crystal	symmetry	case	theory	remark	volume [Å³ per atom]	observed
Cu3SbTe4	I-42m	-	PBEsol	-	27.2	-
wurtzite BN	-	uniaxial [11-20] strain of +2.4%	PET-MAD-S 1.6 (machine-learned potential)	-	6.0	unstrained BN (F-43m): volume = 5.91 Å³/atom (diffraction)
CoSi2	I4/mcm	-	r²SCAN+rVV10	-	11.8	CoSi2 (Fm-3m): volume = 12.87 Å³/atom (diffraction)
LaCuAs	P-6m2	-	SevenNet-0 (machine-learned potential)	-	21.8	-
ScAlGe	I4/mmm	-	LDA	-	16.9	-
RbAg2H3	Immm	-	r2SCAN	-	15.2	-
Nb3Mo5	Im-3m	-	LDA	-	15.7	-
NiAs-type CrTe	-	-	r²SCAN+rVV10	-	23.4	volume = 21.31 Å³/atom (diffraction)
ZrNiGe	P63mc	-	LDA	-	15.3	-
HgRhNiIn	F-43m	-	r2SCAN	-	15.9	-
CaRu2S4O2	C2	-	PBEsol	-	16.2	-
Zr2Nb	Cmcm	-	PET-OMAD-S (machine-learned potential)	doubtful	20.4	-
Sr2LaHfO6	C2/m	-	PBEsol	-	15.4	-
AsF3	Pna21	external pressure of 3 GPa	PBEsol+D3	-	12.5	-
Cs2SnF3Br	I4mm	-	r2SCAN	-	30.2	-
ScInSe3	P21/m	-	PBEsol	-	26.7	-
KSbO2	C2/c	-	r2SCAN	-	18.8	-
Al2TeSe4	I4/m	uniaxial [110] strain of -3%	r2SCAN	-	26.3	-
ordered WSe0.25Te1.75	Cm	uniaxial [001] strain of +1.6%	rVV10	-	26.2	-
La2ZnHfO6	R-3	-	PBEsol	-	13.0	-
ordered Cu2HgSi0.5Ge0.5S4	Pm	-	HISS	-	19.6	-
NaCl-type GaP	-	-	PET-OMAD-S (machine-learned potential)	-	16.5	GaP (F-43m): volume = 20.24 Å³/atom (diffraction)
ScZrO	P4/nmm	-	optB86b-vdW	-	15.1	-
alpha-Ti	-	+1.5% (10-10) biaxial strain	r2SCAN	-	17.6	unstrained Ti (P63/mmc): volume = 17.66 Å³/atom (diffraction)